Computed values

We ran LDA on the B2 PdCu(110) surface (6.4 Å film) (remark: doubtful) and found that its N(E) within ~0.2 eV of EF is 0.767 states/eV per atom. We ran PET-OMat-S (machine-learned potential) on the hcp ruthenium metal(0001) surface (10.7 Å film) and found that its specific surface energy is 2.5 J/m2. We ran PBE on a neutral Si vacancy (next to 5 Si, 2 Ta and 3 W) in TaW3Si8 (Fmmm) (24-atom cell) and found that its mean outward relaxation of the nearest neighbours around the defect is -0.017 Å and its max. displacement of host atoms is 0.112 Å. We ran PBEsol on In2Ga3N5 (C2) and found that its volume per atom is 13 Å3/atom. We ran PBEsol on the ordered ZnS0.8Se0.2(11-20) surface (R3m) (7.7 Å film) and found that its electron affinity (EA) is 3.6 eV. We ran PBE on C substituting for N in w-BN (P63mc) (1 in 18) and found that its substitution energy E_sub is 4.2 eV. When indium-site tin in ordered In0.25Ga0.75As (Amm2) (1 in 4) is calculated with LDA, the calculated energy of the lowest unoccupied state relative to the highest occupied state is 0.000 eV. We ran LDA on the TiNbGe2(100) surface (Cmmm) (7.2 Å film) and found that its N(E) within ~0.2 eV of EF is 0.957 states/eV per atom. When Mg2CdZn3O6 (C2) is calculated with PBE+D4 (remark: doubtful: it includes the strain energy of another functional's geometry), the E_f is -1.8 eV per atom. When low quartz (silicon dioxide) is calculated with revPBE (remark: doubtful: it includes the strain energy of another functional's geometry), the E_f is -2.7 eV per atom. Experiment gives it a formation enthalpy of -911 kJ/mol (α quartz, 298.15 K). When titanium-site magnesium (site 2 of 3) in ordered Zr0.25Ti0.75Si (Pm) (1 in 12) is calculated with r2SCAN, the substitution energy E_sub is 2.4 eV. When a neutral selenium-site vacancy (site 4 of 7) in ordered W0.5Mo0.5S0.25Se1.75 (Pm) (24-atom cell) is calculated with rev-vdW-DF2, the calculated widest DOS gap near the Fermi level EF is 0.512 eV and the calculated energy of the lowest unoccupied state relative to the highest occupied state is 0.512 eV. We ran PBEsol on the bcc indium metal(111) surface (6.4 Å film) and found that its average nearest-neighbour interatomic distance is 3.152 Å, its height difference between the highest and lowest nuclei in the film is 4.912 Å and its shortest interatomic distance is 3.149 Å. When the Sn2GeSTe2(11-20) surface (P3m1) (6.3 Å film) is calculated with r2SCAN, the ionization potential is 4.6 eV. When the (100) surface of Mn2Sb (P4/nmm) (5.8 Å film) is calculated with LDA (remark: not the ground state; doubtful: it includes the strain energy of another functional's geometry), the specific surface energy is 1.8 J/m2. We ran AM05 on the YSc2N3(110) surface (I4/mmm) (6.9 Å film) and found that its specific surface energy is 1.1 J/m2. We ran optB86b-vdW on a thin film exposing the (11-20) face of ZnSiPAs (about 8 Å thick (on the ordered crystal's own axes), with Sb for the outermost As) and found that its work function Φ is 4.9 eV. We ran MACE-MPA-0 (machine-learned potential) on Sr2CN2Cl2 (C2/m) and found that its volume per atom is 22 Å3/atom. Experiment gives it a volume of 20.98 Å³/atom (diffraction). We ran PBE on InGa5P3Sb3 (Cm) and found that its E_f is -0.2 eV per atom. We ran PBE on molybdenum-site tantalum (next to 2 Mo, 2 S, 3 Se and 1 Te) in a sheet of ordered MoSeTe0.5S0.5 (1 in 12) and found that its a-axis lattice constant is 6.578 Å, its b-axis length is 6.858 Å, its z_max − z_min of the atomic positions is 3.817 Å, its ⟨dNN⟩ (dopant site, 8-fold coordination) is 2.685 Å and its relative change in area per atom is -0.022 %. When a neutral Ti-on-Mo antisite in TiMoN2 (P-3m1) (under +0.5% of biaxial strain in the (0001) plane, 36-atom cell, from the pure elements) is calculated with PBE, the formation energy E_f is -1.8 eV. When the (11-20) surface of Ga2AsSb (P3m1) (8.4 Å film) is calculated with PBE, the specific surface energy is 0.4 J/m2. When diamond cubic elemental silicon (Fd-3m) is calculated with HSE06@PBE, the calculated electronic band gap is 1.2 eV. As measured, Si (Fd-3m) has a band gap of 1.1 eV (diamond structure, 0 K). We ran PBEsol on Li5In4 (P-3m1) and found that its a-axis lattice constant is 4.716 Å, its unit cell dimension c is 8.780 Å, its density is 4.850 g/cm^3, its average nearest-neighbour interatomic distance is 2.858 Å and its shortest interatomic distance is 2.819 Å. We ran SevenNet-l3i5 (machine-learned potential) on rock-salt RbF (Fm-3m) and found that its volume per atom is 24 Å3/atom. As measured, it has a volume of 22.43 Å³/atom (diffraction). When SnPtS4 (C2/m) is calculated with r2SCAN+D3(BJ), the E_f is -0.6 eV per atom. We ran PBE on the (110) surface of SnGe (F-43m) (4.4 Å film, hydrogen-capped) and found that its calculated direct gap Eg,dir is 1.687 eV. We ran r2SCAN on a neutral niobium-on-tungsten antisite defect in ordered Ta0.5Nb0.5W (P2/m) (32-atom cell, from the pure elements) and found that its formation energy E_f is 0.1 eV. When carbon-site phosphorus (site 3 of 6) in HfSiC2 (P3m1) (16.7% P) is calculated with PW91 (remark: doubtful), the total spin magnetic moment of the cell is 0.075 μ_B and the largest atomic spin magnetic moment is 0.053 μ_B. We ran PET-OMat-S (machine-learned potential) on a neutral Al vacancy (site 3 of 5) in Al5BN4P2 (P3m1) (36-atom cell, from the pure elements) and found that its formation energy E_f is 1.9 eV. When neutral interstitial hydrogen in ordered W0.25Mo0.75S1.75Te0.25 (P3m1) (36-atom cell, from the pure elements) is calculated with r2SCAN+D3(BJ), the formation energy E_f is 0.9 eV. When TaAl (P4/mmm) is calculated with SCAN (remark: doubtful: it includes the strain energy of another functional's geometry), the E_f is -0.3 eV per atom. Experiment gives TaAl (phase not stated) a formation enthalpy of -19.2 kcal/mol, or -0.416 eV/atom (298 K).